EuZn₂P₂ (P3̄m1) was studied in BLYP, where its E_f equals -0.75 eV atom⁻¹.
Within rev-vdW-DF2, half-Heusler MnNiSb (F-43m) is found to have an E_f of -0.16 eV atom⁻¹.
Within RPBE, ferroelectric tin hypothiodiphosphate (remark: it relaxed far from the starting structure) is found to have an E_f of -0.34 eV atom⁻¹.
Within PET-MAD (a learned potential that was trained on r2SCAN), at its own relaxed structure and not DFT's, diantimony pentoxide (C2/c) is found to have an E_f of -1.39 eV atom⁻¹. In experiments on it, the formation enthalpy is -971.9 kJ/mol (298 K).
Within vdW-DF3-opt2, Sr₂ZnSn₂OS₆ (P4̄2₁m) is found to have an E_f of -1.30 eV atom⁻¹.
Na₂ZnGe₂Se₆ (I4/mcm) was studied in LAK, where its E_f equals -0.72 eV atom⁻¹.
Within r2SCAN+D3, Ba₂B₁₀O₁₇ (P1̄) is found to have an E_f of -2.79 eV atom⁻¹.
Within PBE0, zircon-type scandium orthophosphate (I4₁/amd) is found to have an E_f of -3.07 eV atom⁻¹.
L10 PtHg was studied in r2SCAN+D3, where its E_f equals -0.04 eV atom⁻¹.
La₄Cu₆MnS₁₀ (P1̄) was studied in vdW-DF2, where its E_f equals -1.31 eV atom⁻¹.
Within r2SCANh, orthorhombic silver(I) sulfate (Fddd) is found to have an E_f of -1.02 eV atom⁻¹. Experimentally, it has a formation enthalpy of -716 kJ/mol, or -1.06 eV/atom (298.15 K, evaluated thermochemical table).
Within vdW-DF-cx, ZrPt (Cmcm) is found to have an E_f of -1.11 eV atom⁻¹. Experiment gives it a formation enthalpy of -0.99 eV/atom.
Within rVV10, Cr3Ir (Pm-3n) is found to have an E_f of -0.04 eV atom⁻¹.
Within B3LYP, Li₃Al₂ (R3̄m) is found to have an E_f of -0.32 eV atom⁻¹.
tetragonal iron monotelluride was studied in DFT (PBEsol), where its E_f equals -0.03 eV atom⁻¹.
Hf2InC MAX phase (P63/mmc) was studied in r2SCAN+D4, where its E_f equals -0.83 eV atom⁻¹.
Within HSEsol, MgCr2O4 (Fd-3m) is found to have an E_f of -2.62 eV atom⁻¹. Experimentally, it has a formation enthalpy of -426.3 kcal/mol (298 K).
Within RPBE, monoclinic digallium triselenide is found to have an E_f of -0.56 eV atom⁻¹. In experiments on Ga2Se3 (phase not stated), the formation enthalpy is -406 kJ/mol (298 K, emf cell).
Within optB86b-vdW, potassium metasilicate (P2₁/c) is found to have an E_f of -2.47 eV atom⁻¹. When K2SiO3 (phase not stated) is measured, the formation enthalpy is -372.5 kcal/mol (298 K, crystalline, from the elements).
Within vdW-DF3-opt2, Co₃Al₂Si₃O₁₂ (Ia3̄d) is found to have an E_f of -2.32 eV atom⁻¹.
Within RPBE, manganese(II) tungstate (P2/c) is found to have an E_f of -1.86 eV atom⁻¹. As measured, MnWO4 (P2/c) has a formation enthalpy of -1306 kJ/mol, or -2.2557 eV/atom (298 K).
Within RPA, 1T-SnSe2 (P-3m1) (on the r2SCAN+rVV10 structure) (remark: from white Sn) is found to have an E_f of -0.45 eV atom⁻¹. In the lab, SnSe2 (P-3m1) shows a formation enthalpy of -124.7 kJ/mol (298 K).
Within PBE+D3, LuAg₂ (I4/mmm) is found to have an E_f of -0.32 eV atom⁻¹.
Within PBE0, lead hexaferrite (P6₃/mmc) is found to have an E_f of -1.71 eV atom⁻¹.
Within r2SCAN-L, β-selenium tetrachloride is found to have an E_f of -0.43 eV atom⁻¹. Experiment gives it a formation enthalpy of -188.3 kJ/mol, or -0.3903 eV/atom (298 K).
Within revPBE, BaTe₄O₉ (C2/c) is found to have an E_f of -1.22 eV atom⁻¹.
LuFe₂O₄ (R3̄m) was studied in LAK, where its E_f equals -2.44 eV atom⁻¹.
Within revPBE+D3, alpha-potassium hydrogen fluoride is found to have an E_f of -2.30 eV atom⁻¹. In experiments on KHF2 (I4/mcm), the formation enthalpy is -221.72 kcal/mol (α, 298 K).
Within HSE06+D3, K3Ta2AsS11 (Cc) is found to have an E_f of -0.95 eV atom⁻¹.
Within vdW-DF2, yttrium tritelluride (Cmcm) is found to have an E_f of -0.85 eV atom⁻¹.
Within BEEF-vdW, RbCoF3 (Pm-3m) is found to have an E_f of -2.35 eV atom⁻¹.
Within BEEF-vdW, CsCl-type cesium auride (Pm3̄m) is found to have an E_f of -0.52 eV atom⁻¹.